First-principles data

## TlGaS₂ (thallium gallium disulfide) (P6̄m2, no. 187)
PET-OMat-S+D3(BJ) (machine-learned potential) results
E_form: -0.41 eV atom⁻¹

## MgTiO3 (I4/mcm)
DFT (PBEsol) results
remark: doubtful
harmonic mean of the directional hole effective masses: 0.624 m₀

## MoTe₂ (molybdenum ditelluride), sheet
DFT (PBEsol) results
electron affinity: 3.71 eV

## In2NAs (P-4m2)
DFT (PBE) results
atomic volume: 22.0 Å^3/atom

## CdZnSe₂ (R3m, no. 160), biaxially strained by +1% in the (0001) plane
PET-OMAD-S+D3(BJ) (machine-learned potential) results
atomic volume: 24.7 Å^3/atom

## CrMnO₄ (Cmmm, no. 65)
DFT (PBEsol) results
atomic volume: 9.2 Å^3/atom
observed: CrMnO4 (Cmcm): volume = 12.84 Å³/atom (298 K, diffraction)

## WTiO4 (Cmmm), +3% biaxial strain in the (010) plane, other dimensions held
DFT (r2SCAN) results
theoretical band gap Eg: 0.00 eV

## CsAu₂Cl₃ (Cmcm, no. 63)
DFT (PBE) results
atomic volume: 33.0 Å^3/atom